HfMnP [P4/nmm] by GGA-PBE => density of electronic states g(E) within roughly 0.2 eV on either side of the Fermi level 0.439 states/eV per atom, degree of spin polarisation around E<sub>F</sub> -32.06 %, largest local magnetic moment (spin contribution) 1.771 μB
ZrVMn [Imma] by GGA-PBEsol => density of electronic states g(E) within roughly 0.2 eV on either side of the Fermi level 0.838 states/eV per atom
PdNi<sub>2</sub> [P6<sub>3</sub>/mmc, hexagonal] by GGA-PBE => density of electronic states g(E) within roughly 0.2 eV on either side of the Fermi level 1.954 states/eV per atom, degree of spin polarisation around E<sub>F</sub> -76.53 %, largest local magnetic moment (spin contribution) 0.771 μB
BaMgBiCl [P4/nmm, tetragonal] by GGA-PBEsol => density of electronic states g(E) within roughly 0.2 eV on either side of the Fermi level 0.276 states/eV per atom
Ti<sub>2</sub>ZrTa<sub>2</sub>Si<sub>5</sub> [R3m, rhombohedral] by r2SCAN+D3(BJ)-ATM => density of electronic states g(E) within roughly 0.2 eV on either side of the Fermi level 0.518 states/eV per atom
Mn2PtNi5 [Cmmm] by PW91 => density of electronic states g(E) within roughly 0.2 eV on either side of the Fermi level 0.898 states/eV per atom, degree of spin polarisation around E<sub>F</sub> 5.46 %, largest local magnetic moment (spin contribution) 3.331 μB
W2MoGeSi5 [Fmm2], +2.4% biaxial strain in the (001) plane, other dimensions held by DFT-LDA (remark: doubtful) => density of electronic states g(E) within roughly 0.2 eV on either side of the Fermi level 0.098 states/eV per atom
HfTi3N4 [R-3m], -1% uniaxial strain along [0001] by GGA-PBEsol => density of electronic states g(E) within roughly 0.2 eV on either side of the Fermi level 0.371 states/eV per atom, E<sub>strained</sub> − E<sub>unstrained</sub> 1.251 meV per atom, uniaxial stress σ (positive in tension) -3.959 GPa
Ag [Fm-3m] by GGA-PBE (remark: doubtful) => density of electronic states g(E) within roughly 0.2 eV on either side of the Fermi level 0.262 states/eV per atom
MoReTe<sub>4</sub> [P-6m2, hexagonal] by r2SCAN+rVV10 => density of electronic states g(E) within roughly 0.2 eV on either side of the Fermi level 0.604 states/eV per atom
Fe2Co4GePb [P4/mmm] by PW91 => density of electronic states g(E) within roughly 0.2 eV on either side of the Fermi level 0.737 states/eV per atom, degree of spin polarisation around E<sub>F</sub> -35.59 %, largest local magnetic moment (spin contribution) 2.669 μB
fcc gold, under 7.5 GPa by r²SCAN => density of electronic states g(E) within roughly 0.2 eV on either side of the Fermi level 0.263 states/eV per atom, average v<sub>F</sub> 14.41 10⁵ m/s
antiperovskite Ni<sub>3</sub>CdN by r²SCAN => density of electronic states g(E) within roughly 0.2 eV on either side of the Fermi level 0.589 states/eV per atom
GeBi<sub>2</sub>SeTe<sub>3</sub> [R3m, rhombohedral] by r2SCAN+rVV10 (remark: doubtful) => density of electronic states g(E) within roughly 0.2 eV on either side of the Fermi level 0.168 states/eV per atom
Ta<sub>3</sub>NbC<sub>4</sub> [Cmmm, orthorhombic] by PW91 => density of electronic states g(E) within roughly 0.2 eV on either side of the Fermi level 0.324 states/eV per atom
HfZrN<sub>2</sub> [Pmmn, orthorhombic], (001) in-plane biaxial strain of +2% by r²SCAN (remark: doubtful) => density of electronic states g(E) within roughly 0.2 eV on either side of the Fermi level 0.276 states/eV per atom, E<sub>strained</sub> − E<sub>unstrained</sub> 16.39 meV per atom
PdNiGeSi [Pmn21] by GGA-PBE => density of electronic states g(E) within roughly 0.2 eV on either side of the Fermi level 0.260 states/eV per atom
hcp Ni [P63/mmc] by revPBE => density of electronic states g(E) within roughly 0.2 eV on either side of the Fermi level 2.104 states/eV per atom, degree of spin polarisation around E<sub>F</sub> -84.01 %, largest local magnetic moment (spin contribution) 0.675 μB; vs expt.: Ni (Fm-3m): ordered moment 0.62 μB (for Ni, neutron scattering)
SnSi<sub>4</sub>CGe<sub>4</sub> [Cm, monoclinic] by GFN1-xTB (tight binding) => density of electronic states g(E) within roughly 0.2 eV on either side of the Fermi level 0.090 states/eV per atom
IrPd<sub>2</sub>Au<sub>3</sub> [C2/m, monoclinic], (100) in-plane biaxial strain of -0.8% by BLYP => density of electronic states g(E) within roughly 0.2 eV on either side of the Fermi level 0.978 states/eV per atom, ⟨σ<sub>∥</sub>⟩ (tension positive) -1.392 GPa
TaNbSiGe [Pmm2, orthorhombic], under 6 GPa by GGA-PBEsol => density of electronic states g(E) within roughly 0.2 eV on either side of the Fermi level 0.361 states/eV per atom
Ag<sub>6</sub>ZnSn [Pmm2, orthorhombic], under 2.5 GPa by GGA-PBEsol => density of electronic states g(E) within roughly 0.2 eV on either side of the Fermi level 0.320 states/eV per atom
cubic calcium ruthenium trioxide, keeping the SrRuO<sub>3</sub> lattice by r²SCAN => density of electronic states g(E) within roughly 0.2 eV on either side of the Fermi level 0.225 states/eV per atom, degree of spin polarisation around E<sub>F</sub> -65.46 %, largest local magnetic moment (spin contribution) 1.532 μB
NbCrN<sub>2</sub> [P4/mmm, tetragonal], keeping the NbVN<sub>2</sub> lattice by GGA-PBEsol => density of electronic states g(E) within roughly 0.2 eV on either side of the Fermi level 0.445 states/eV per atom, average v<sub>F</sub> 6.035 10⁵ m/s, degree of spin polarisation around E<sub>F</sub> 1.49 %, largest local magnetic moment (spin contribution) 2.347 μB
SiSn [Pmm2, orthorhombic] by rSCAN (remark: doubtful) => density of electronic states g(E) within roughly 0.2 eV on either side of the Fermi level 0.043 states/eV per atom
Pd<sub>3</sub>Ru<sub>2</sub>NiSi<sub>3</sub> [Pm, monoclinic] by GGA-PBEsol => density of electronic states g(E) within roughly 0.2 eV on either side of the Fermi level 0.589 states/eV per atom
CoPd2NiGe4 [Pm], -1.5% uniaxial strain along [001] by optB88-vdW => density of electronic states g(E) within roughly 0.2 eV on either side of the Fermi level 0.320 states/eV per atom
Pd3Ni3GeSi2 [P-6] by WC => density of electronic states g(E) within roughly 0.2 eV on either side of the Fermi level 0.254 states/eV per atom
D022 TaAl3 [I4/mmm] by vdW-DF-cx => density of electronic states g(E) within roughly 0.2 eV on either side of the Fermi level 0.156 states/eV per atom, average v<sub>F</sub> 3.417 10⁵ m/s
Cu<sub>6</sub>GaSn [Pmm2, orthorhombic], (001) in-plane biaxial strain of -1.6% by WC (remark: doubtful: the k-mesh, or the interpolation on it, may be too coarse) => density of electronic states g(E) within roughly 0.2 eV on either side of the Fermi level 0.275 states/eV per atom
Pb<sub>2</sub>RuTaO<sub>6</sub> [Pmm2, orthorhombic] by GGA-PBEsol => density of electronic states g(E) within roughly 0.2 eV on either side of the Fermi level 0.297 states/eV per atom, degree of spin polarisation around E<sub>F</sub> -42.57 %, largest local magnetic moment (spin contribution) 0.714 μB
rock-salt manganese(II) sulfide by SCAN (remark: not the ground state) => density of electronic states g(E) within roughly 0.2 eV on either side of the Fermi level 0.252 states/eV per atom, average v<sub>F</sub> 4.383 10⁵ m/s, degree of spin polarisation around E<sub>F</sub> 35.43 %, largest local magnetic moment (spin contribution) 4.427 μB; vs expt.: ordered moment 5 μB (α, for Mn, 4.2 K)